1. Sn$_{4}$SSe$_{3}$ (space group No. 123): DFT-PBEsol volume 25.6 Å³ per atom
2. Sn$_{2}$Ge$_{5}$Si$_{5}$ (space group No. 156): DFT-PBE volume 24.3 Å³ per atom
3. Ge$_{5}$Sn$_{7}$ (space group No. 8): GFN1-xTB (tight binding) volume 29.2 Å³ per atom
4. CuBiBr$_{2}$I$_{2}$ (space group No. 10), at 1.5 GPa: PBE+D3(BJ) volume 29.9 Å³ per atom
5. sulfur (space group No. 55), +1% uniaxial strain along [001]: DFT (LDA) volume 18.9 Å³ per atom [observed: unstrained S (Fddd): volume 25.76 Å³/atom (298 K, diffraction)]
6. Si2N2O (space group Cmc21), +1% biaxial strain in the (001) plane: SevenNet-l3i5+D3(BJ) (machine-learned potential) volume 12.1 Å³ per atom [observed: unstrained Si2N2O (Cmc21): volume 11.76 Å³/atom (diffraction)]
7. beta-indium monoselenide, -1.5% biaxial strain in the (0001) plane: r2SCAN+D3(BJ)-ATM volume 29.3 Å³ per atom
8. Ta$_{2}$NbSi$_{6}$ (space group No. 21): MACE-MPA-0 (machine-learned potential) volume 14.5 Å³ per atom
9. SiO2 (space group P6222), at 6 GPa: non-SCC DFTB (tight binding) volume 12.5 Å³ per atom [observed: SiO2 (P6222) at ambient pressure: volume 13.23 Å³/atom (diffraction)]
10. AlB2-type niobium diboride, +1% uniaxial strain along [0001]: SevenNet-l3i5 (machine-learned potential) volume 9.4 Å³ per atom
11. hexagonal chromium disilicide: TPSS volume 11.6 Å³ per atom [observed: volume 12.02 Å³/atom (diffraction)]
12. CdZn$_{5}$S$_{3}$Se$_{3}$ (space group No. 8), +1.5% biaxial strain in the (100) plane: Stillinger-Weber (force field) volume 22.6 Å³ per atom
13. Cs$_{2}$ScTlCl$_{6}$ (space group No. 225), +1.6% biaxial strain in the (001) plane: DFT (LDA) volume 31.7 Å³ per atom
14. AgNiSeTe (space group No. 160), at 12 GPa: DFT-PBEsol volume 17.1 Å³ per atom
15. InGa$_{3}$Te$_{4}$ (space group No. 156): r2SCAN+D3(BJ) volume 31.7 Å³ per atom
16. AlGaAs$_{2}$ (space group No. 216): DFT-PBE volume 23.6 Å³ per atom
17. AlGa$_{3}$Sb$_{4}$ (space group No. 215): PET-MAD-S 1.6+D3(BJ) (machine-learned potential) volume 28.6 Å³ per atom
18. MgCdZn$_{2}$S$_{4}$ (space group No. 156), -0.5% biaxial strain in the (0001) plane: DFT-PBEsol volume 21.2 Å³ per atom
19. In$_{2}$AsN (space group No. 8): DFT-PBEsol volume 20.9 Å³ per atom
20. SnZnO2 (space group P4mm): rVV10 volume 17.4 Å³ per atom
21. TiMo$_{2}$WTe$_{8}$ (space group No. 25), +1.5% biaxial strain in the (010) plane: rev-vdW-DF2 volume 26.0 Å³ per atom
22. SnGeO$_{4}$ (space group No. 65): PET-MAD-S 1.6 (machine-learned potential) volume 10.7 Å³ per atom
23. NiFe (space group P4/nmm): DFT-PBE volume 11.3 Å³ per atom [observed: NiFe (P4/mmm): volume 11.49 Å³/atom (diffraction)]
24. Cu$_{8}$O$_{2}$SeS (space group No. 216), -2% biaxial strain in the (001) plane: PET-OMat-S (machine-learned potential) volume 16.9 Å³ per atom